Formula & Symmetry & System & Functional & Remark & Result & experiment \\
\hline
InN$_{2}$Sc & #99 & neutral indium monovacancy ($\mathrm{V_{In}}$) (site 1 of 3), 48-atom cell & r²SCAN+rVV10 & doubtful: the moment doesn't fit the electron count, so bands are partly filled on this k-mesh & calculated widest gap near the Fermi level 0.286 eV; calculated gap between filled and empty levels 0.000 eV & - \\
In3Al5P8 & R3m & neutral P vacancy (site 3 of 8), 48-atom cell & HSE06 & doubtful & calculated widest gap near the Fermi level 0.691 eV; net spin moment of the cell 1 μB & - \\
CdSe$_{3}$Zn$_{2}$ & #119 & neutral cadmium monovacancy ($\mathrm{V_{Cd}}$), 30-atom cell & HSE06 & - & calculated widest gap near the Fermi level 2.014 eV; calculated gap between filled and empty levels 0.000 eV & - \\
Cd$_{2}$S$_{3}$Se$_{3}$Zn$_{4}$ & #156 & neutral zinc on the selenium site ($\mathrm{Zn_{Se}}$) (site 1 of 3), 48-atom cell & PBEsol & doubtful & calculated widest gap near the Fermi level 0.355 eV & - \\
Cd$_{5}$Se$_{2}$Te$_{3}$ & #8 & iodine substituting for selenium ($\mathrm{I_{Se}}$), 1 in 6 & HSE06 & doubtful: the k-mesh, or the interpolation on it, may be too coarse & calculated widest gap near the Fermi level 1.225 eV & undoped CdSe0.4Te0.6 (alloy): band gap 1.32 eV (minimum of gap versus composition) \\
BaHOBr & Pnma & Cl substituting for Br, 1 in 8 & r2SCAN & - & calculated widest gap near the Fermi level 5.111 eV; calculated gap between filled and empty levels 5.111 eV & - \\
O$_{8}$SiZr$_{3}$ & #121 & - & M11 & - & calculated widest gap near the Fermi level 11.30 eV; calculated gap between filled and empty levels 11.30 eV & - \\
K$_{2}$PRb & #225 & - & DD-r²SCANH & - & calculated widest gap near the Fermi level 2.346 eV; calculated gap between filled and empty levels 2.346 eV & - \\
HgS$_{4}$Zn$_{3}$ & #31 & cadmium substituting for zinc ($\mathrm{Cd_{Zn}}$) (site 1 of 2), 1 in 12 & LDA & - & calculated widest gap near the Fermi level 0.995 eV; calculated gap between filled and empty levels 0.995 eV & - \\
Mg2TeO5 & C2/c & - & HSE06 & - & calculated widest gap near the Fermi level 4.536 eV; calculated gap between filled and empty levels 4.536 eV & - \\
N$_{2}$ScY & #10 & - & r²SCAN+rVV10 & - & calculated widest gap near the Fermi level 0.408 eV; calculated gap between filled and empty levels 0.408 eV & - \\
GeO$_{8}$SnZn$_{4}$ & #12 & neutral zinc monovacancy ($\mathrm{V_{Zn}}$) (6-fold site), 28-atom cell & TPSSh & - & calculated widest gap near the Fermi level 1.175 eV; calculated gap between filled and empty levels 0.000 eV; net spin moment of the cell 2 μB; largest spin moment on one atom 0.429 μB & - \\
rhombohedral bismuth selenide & - & yttrium substituting for bismuth ($\mathrm{Y_{Bi}}$), 1 in 14 & RS-DDH & - & calculated widest gap near the Fermi level 0.962 eV; calculated gap between filled and empty levels 0.962 eV & undoped Bi2Se3 (R-3m): band gap 0.3 eV (298 K) \\
Ge$_{2}$Si$_{5}$Sn & #38 & carbon substituting for tin ($\mathrm{C_{Sn}}$), 1 in 4 & LDA & - & calculated widest gap near the Fermi level 0.236 eV; calculated gap between filled and empty levels 0.236 eV & - \\
C$_{2}$Ge$_{5}$Si$_{7}$ & #5 & - & RS-DDH & - & calculated widest gap near the Fermi level 0.866 eV; calculated gap between filled and empty levels 0.866 eV & - \\
SrCu2SiS4 & I-42m & Sb substituting for Si, 1 in 4 & LDA & - & calculated widest gap near the Fermi level 0.859 eV; calculated gap between filled and empty levels 0.000 eV & undoped SrCu2SiS4 (trigonal): band gap 3.4 eV \\
wurtzite-stannite Cu$_{2}$MgS$_{4}$Si & - & tungsten substituting for copper ($\mathrm{W_{Cu}}$), 1 in 8 & RS-DDH & doubtful & calculated widest gap near the Fermi level 1.260 eV & undoped Cu2MgS4Si (orthorhombic, Pmn21): band gap 3.2 eV \\
LaCrO4 & P21/c & Cl substituting for O (site 1 of 4), 1 in 16 & r2SCAN & - & calculated widest gap near the Fermi level 1.393 eV; calculated gap between filled and empty levels 0.000 eV & - \\
SrIn2P2 & R-3m & Sn substituting for In, 1 in 14 & r2SCAN & - & calculated widest gap near the Fermi level 0.516 eV; calculated gap between filled and empty levels 0.000 eV & - \\
Al$_{5}$As$_{6}$In & #5 & neutral arsenic on the indium site ($\mathrm{As_{In}}$), 48-atom cell & M06-SX & - & calculated widest gap near the Fermi level 1.084 eV; calculated gap between filled and empty levels 1.084 eV & - \\
delafossite CuLaO$_{2}$ & #166 & chromium substituting for copper ($\mathrm{Cr_{Cu}}$), 1 in 8 & HSE06 & - & calculated widest gap near the Fermi level 2.091 eV; calculated gap between filled and empty levels 2.091 eV; net spin moment of the cell 5 μB & - \\
Ba$_{3}$NiO$_{4}$ & #167 & boron substituting for nickel ($\mathrm{B_{Ni}}$), 1 in 4 & HSE03 & - & calculated widest gap near the Fermi level 0.906 eV; calculated gap between filled and empty levels 0.588 eV; net spin moment of the cell 5 μB; largest spin moment on one atom 1.522 μB & - \\
CsRhSe2 & P-3m1 & neutral Cs vacancy, 36-atom cell & HSE06 & - & calculated widest gap near the Fermi level 1.757 eV; calculated gap between filled and empty levels 0.000 eV; largest spin moment on one atom 0.044 μB & - \\
SnGeSi2O8 & P2 & V substituting for Sn, 1 in 4 & r2SCAN & doubtful & calculated widest gap near the Fermi level 1.120 eV & - \\
S$_{7}$SeZr$_{4}$ & - & phosphorus substituting for sulfur ($\mathrm{P_{S}}$) (site 3 of 3) in a sheet, 1 in 21 & HSE06 & - & calculated widest gap near the Fermi level 1.618 eV; calculated gap between filled and empty levels 0.000 eV & - \\
Bi4CN35 & P1 & - & HSE06+D3(BJ) & doubtful & calculated widest gap near the Fermi level 1.667 eV & - \\
BaCd$_{2}$Cs$_{2}$Te$_{4}$ & #2 & selenium substituting for tellurium ($\mathrm{Se_{Te}}$) (3-fold site), 1 in 12 & TPSS & - & calculated widest gap near the Fermi level 1.562 eV; calculated gap between filled and empty levels 1.562 eV & - \\
Sn2Ge2STe3 & R3m & Sb substituting for Sn (3-fold site), 1 in 8 & HSE06 & - & calculated widest gap near the Fermi level 0.539 eV; calculated gap between filled and empty levels 0.000 eV & - \\
Al$_{5}$As$_{5}$In$_{2}$P$_{2}$ & #8 & lead substituting for indium ($\mathrm{Pb_{In}}$) (next to 4 As), 1 in 6 & r2SCAN & - & calculated widest gap near the Fermi level 0.921 eV; calculated gap between filled and empty levels 0.000 eV & - \\
MoO$_{6}$Sc$_{2}$ & #136 & neutral scandium monovacancy ($\mathrm{V_{Sc}}$), 36-atom cell & PBEsol & - & calculated widest gap near the Fermi level 1.505 eV; calculated gap between filled and empty levels 0.000 eV & - \\
K$_{3}$NaSn$_{2}$Zn$_{2}$ & #6 & cesium substituting for potassium ($\mathrm{Cs_{K}}$) (site 3 of 3), 1 in 12 & HSE06 & - & calculated widest gap near the Fermi level 0.526 eV; calculated gap between filled and empty levels 0.526 eV & - \\
alpha-PbO2-type SnO2 & Pbcn & - & HSE06 & - & calculated widest gap near the Fermi level 3.135 eV; calculated gap between filled and empty levels 3.135 eV & SnO2 (Pbcn): band gap 3.74 eV (film, optical transmission) \\